Lattice constant a, by material and method

Y5Ge3 (P63/mcm). In the lab it is 8.47 Å (hexagonal) and 8.46 Å (D8_8). Calculations give 8.495 Å with r²SCAN.

M-Nb2O5 (I4/mmm). In the lab it is 20.44 Å (M, X-ray powder diffraction). Calculations give 20.46 Å with r²SCAN and 20.39 Å with HSE.

TbNiB4 (I4/mmm). Measurements give 7.549 Å (298 K). Calculations give 7.544 Å with GGA-PBE.

VO2 (I4/m). Experiment gives 8.476 Å (VO2 (A_H)). Calculations give 10.12 Å with GGA-PBE, 10.03 Å with r²SCAN and 9.998 Å with GGA-PBEsol.

NdRh2Si2 (I4/mmm). Measurements give 4.059 Å (diffraction). Calculations give 4.058 Å with GGA-PBEsol.

CaPd3Ti4O12 (Im-3). Experiment gives 7.498 Å (300 K, diffraction). Calculations give 7.505 Å with r²SCAN.

NiAs2O6 (P-31m). Experiment gives 4.758 Å (neutron powder diffraction). Calculations give 4.851 Å with GGA-PBE and 4.801 Å with GGA-PBEsol.

Cu2CdGeTe4 (I-42m). Experiment gives 6.14 Å (tetragonal, XRD). Calculations give 6.141 Å with GGA-PBEsol, 6.201 Å with HSE and 6.183 Å with r²SCAN.

Nd2CuO4 (I4/mmm). Experiment gives 3.934 Å (T', single crystal) and 3.94 Å. Calculations give 3.894 Å with GGA-PBEsol, 3.768 Å with GGA-PBE and 3.855 Å with LDA.

AuPb2 (I4/mcm). In the lab it is 7.338 Å (C16), 7.32 Å (CuAl2 type (C16), X-ray diffraction) and 7.325 Å (CuAl2 type). Calculations give 7.354 Å with GGA-PBEsol, 7.403 Å with r²SCAN and 7.246 Å with LDA.

Nb2GeC MAX phase (P63/mmc). In the lab it is 3.232 Å (293 K, powder XRD) and 3.24 Å. Calculations give 3.262 Å with r²SCAN.

LiI (P63/mmc). Experiment gives 4.48 Å (hexagonal). Calculations give 4.841 Å with r²SCAN, 4.235 Å with GGA-PBE and 4.154 Å with GGA-PBEsol.

TmAu2 (I4/mmm). Experiment gives 3.644 Å (diffraction) and 3.648 Å (MoSi2 type). Calculations give 3.596 Å with LDA, 3.671 Å with PBE0 and 3.635 Å with GGA-PBEsol.

ThPtIn (P-62m). Measurements give 7.535 Å (Fe2P type, along a). Calculations give 7.592 Å with r²SCAN.

K3Mn2F7 (I4/mmm). Measurements give 4.187 Å (Sr3Ti2O7 type) and 4.19 Å (tetragonal). Calculations give 4.255 Å with PBE+U.

SmTl9Te6 (I4/m). Experiment gives 8.865 Å (295 K, powder X-ray diffraction). Calculations give 8.741 Å with GGA-PBEsol.